Compound; Symmetry; System; Method; Remark; Ionization potential (IP) [eV]; expt.
monoclinic La3BiO3(10-2) surface; C2/m; terminated by 2 O over O, from the bulk band edges; HSE06; -; 3.06; -
monoclinic La2N2Se(101) surface; C2/c; terminated by La over N2Se, from the bulk band edges; r2SCAN; -; 2.52; -
monoclinic NdNiB5O10(010) surface; P21/c; terminated by half a plane of O over 2 B (out of NiB2O2), O, BO (out of BO2), O (out of BO2), NiO2 (out of NiB2O2), O, half a plane of O, NdB2, O, O, O, O, NdB2, 2 O, O, NiB2O2, O, BO2 and BO2, from the bulk band edges; r2SCAN+U; 4f levels left out; 7.29; -
trigonal Sr3ZnNb2O9(01-11) surface; P-3m1; terminated by ZnNb2O6 over Sr3O3, from the bulk band edges; HSE06; -; 6.93; -
monoclinic Na2Ba2B10O17(OH)2(10-1) surface; C2; terminated by OH (out of BOH) over O, BaBO2, B, B (out of BOH) and BO2, from the bulk band edges; r2SCAN; -; 6.48; -
rhombohedral SmCuO2(01-15) surface; R-3m; terminated by half a plane of SmO2 over Cu, from the bulk band edges; HSE06; 4f levels left out; 5.93; -
monoclinic Cs2GeSe3(20-1) surface; C2/m; terminated by Cs over Se, from the bulk band edges; r2SCAN+rVV10; -; 4.35; -
triclinic C7H6CuMo2N4O7(011) surface; P-1; terminated by O (out of OH2) over 2 H (out of OH2) and N, from the bulk band edges; HSE06; -; 7.97; -
Sr2Fe2O5; Ima2; (110) surface, ending in half a plane of Fe over SrO, from the bulk band edges; HSE06; -; 4.79; -
monoclinic CdSbS2Br(101) surface; C2/m; terminated by S over S and Br, from the bulk band edges; r2SCAN; -; 6.38; -
monoclinic Sr6Bi2AsP(10-1) surface; P21/c; terminated by 2 Sr over Sr, from the bulk band edges; HSE06; -; 3.26; -
triclinic C4H7N8NaO3(10-1) surface; P-1; terminated by 2 N over Na, from the bulk band edges; HSE06; -; 7.07; -
monoclinic Na2Zn2O3(10-2) surface; P21/c; terminated by Na over Zn, from the bulk band edges; HSE06; -; 4.55; -
CaFe2O4-type BaDy2S4(100) surface; -; terminated by Ba over S, from the bulk band edges; r2SCAN+rVV10; 4f levels left out; 4.53; -
orthorhombic Zr2SeS3(001) surface; Pmn21; terminated by 2 S over 2 Zr, from the bulk band edges; HSE06; -; 6.52; ZrS1.5Se0.5 (alloy, P-3m1): ionisation energy = 6.74 eV ((001) face, photoemission threshold)
monoclinic ZnB2O4(100) surface; C2/c; terminated by B over 2 O, from the bulk band edges; r2SCAN; -; 7.01; -
Sr3Te2Se; P-3m1; (10-12) surface, ending in Sr3Te2Se over Sr3Te2Se, from the bulk band edges; r2SCAN+rVV10; -; 4.61; -
Ag2GaAlSe4; I-4; (110) surface, ending in Se over AgGa, from the bulk band edges; HSE06; -; 6.17; -
CaMgOS; Pca21; (100) surface, ending in Mg over O, from the bulk band edges; HSE06; -; 5.54; -
MnSiN2; Pna21; (010) surface, ending in N over MnSi, from the bulk band edges; HSE06; -; 5.56; -
monoclinic CsUO2(SeO3)Cl(010) surface; P21/c; terminated by Cl over O, O, USe, 2 O and O, from the bulk band edges; r2SCAN; -; 8.76; -
BaSr3Ti4O12; P4/mmm; (100) surface, ending in BaSr3O4 over Ti4O8, from the bulk band edges; r2SCAN; -; 3.54; -
NiV2O6; C2/c; (100) surface, ending in 2 O over V and O, from the bulk band edges; r2SCAN+U; -; 9.26; -
trigonal BaZnO2(10-10) surface; P3121; terminated by O over BaZn, from the bulk band edges; HSE06; -; 5.20; -